First-principles data

Task: estimate the GW (G0W0@PBE) result for FeSi-type RuSi (P2<sub>1</sub>3) (remark: doubtful: the step to a band edge, which was taken from another method's bands, may not hold here).
Answer: computed minimum vertical band gap 0.424 eV
Experimentally, it has a band gap of 0.31 eV (activated resistivity).

Q: What does PBEsol give for Al<sub>4</sub>CuPt (P4/mmm) (under 2.5 GPa)?
A: The density of states N(E) averaged over approximately E<sub>F</sub> ± 0.2 eV is 0.352 states/eV per atom.

Task: estimate the PBEsol result for YInGa2O6 (R32) (on the lattice of YInAl2O6).
Answer: computed energy band gap 2.4 eV

Task: estimate the PBE result for Ga<sub>2</sub>Zn<sub>2</sub>Au (Ccc2) (under biaxial strain of -1.5% in the (010) plane) (remark: doubtful).
Answer: mean biaxial stress (tension positive) -1.079 GPa

Task: estimate the PBE result for AlGa<sub>5</sub>N<sub>6</sub> (Cm) (under biaxial strain of -2.4% in the (001) plane).
Answer: directional harmonic mean hole mass ⟨1/m<sub>h</sub>*⟩⁻¹ 0.497 mₑ, strain-induced change in total energy 17.93 meV/atom and mean biaxial stress (tension positive) -10.76 GPa

Q: What does PBEsol give for TaNbVN3 (P3m1)?
A: The a-axis length is 2.901 angstrom, the cell length c is 16.13 angstrom, the ρ is 10.36 g/cc, the mean nearest-neighbor separation is 2.138 angstrom, the distance from nitrogen to the closest atom in its first coordination shell is 2.083 angstrom and the maximum first-shell bond length around nitrogen is 2.189 angstrom.

Task: estimate the PBEsol result for AlPt (Pm-3m) (on the lattice of NiPt).
Answer: density of states N(E) averaged over approximately E<sub>F</sub> ± 0.2 eV 0.310 states/eV per atom

Task: estimate the LDA result for FeP (F-43m).
Answer: cell volume per atom 14 Å³ per atom
In experiments on FeP (Pna21), the volume is 11.65 Å³/atom (diffraction).

Q: What does LDA give for B2 KI (under biaxial strain of +1.6% in the (110) plane)?
A: The cell volume per atom is 36 Å³ per atom.
In experiments on unstrained KI (Fm-3m), the volume is 43.78 Å³/atom (diffraction).

Task: estimate the PBE+D3(BJ) result for 2H-WSe<sub>2</sub>.
Answer: minimum optical phonon frequency ω<sub>min</sub> at the Γ point (imaginary modes negative) 26.55 cm-1

Task: estimate the vdW-DF-cx result for PdPtFeCr (Pmm2) (+3.38% [001]/[010] shear strain).
Answer: magnetization M 0.0 μB per atom

Q: What does PET-OMat-S (machine-learned potential) give for GaInNAs (P3m1)?
A: The bulk modulus B<sub>0</sub> is 72 GPa.

Q: What does HSE06 give for SnSSe (Pc) (remark: doubtful: it includes the strain energy of another functional's geometry)?
A: The energy relative to the I212121 ordering is 0.708 meV/atom.

Q: What does HSE06@PBE give for beta-GaSe (under biaxial strain of -1% in the (0001) plane)?
A: The computed minimum vertical band gap is 1.847 eV.
In experiments on unstrained GaSe (P63/mmc), the smallest direct gap is 1.97 eV (powder, diffuse reflectance).

Task: estimate the rVV10 result for RuHfSr<sub>2</sub>O<sub>6</sub> (P4/mmm).
Answer: density of states N(E) averaged over approximately E<sub>F</sub> ± 0.2 eV 0.240 states/eV per atom and largest local magnetic moment (spin contribution) 1.120 μB

Task: estimate the GFN1-xTB (tight binding) result for PbSi<sub>4</sub>C<sub>5</sub> (I-4).
Answer: directional harmonic mean hole mass ⟨1/m<sub>h</sub>*⟩⁻¹ 0.841 mₑ, Voigt–Reuss–Hill shear modulus 118.5 GPa, Young's modulus E in the Hill approximation 292.9 GPa, single-crystal elastic constant C11 318.1 GPa and single-crystal elastic constant C12 105.5 GPa